Calculated properties

monoclinic AgBaCa (space group P21/c) by PBEsol -> crystallographic density Dx 4.42 g/cm^3, DOS(EF) 0.95 per eV per atom
hexagonal Pb3Sc5 (space group P63/mcm) by r2SCAN -> volume 24.3 Å³/atom [measured: volume = 23.90 Å³/atom (diffraction)]
rhombohedral O12Tl6W (space group R-3) by HSE06 -> calculated band gap Eg 1.45 eV
orthorhombic OTi3Zn (space group Cmcm) by phonons alone in r2SCAN, at 300 K -> electron mean free path λ at 300 K (r2SCAN, with any SOC correction) 3.2 nm, resistivity due to phonon scattering at 300 K, calculated with the r2SCAN functional and any correction for spin-orbit interaction 44.82 μΩ cm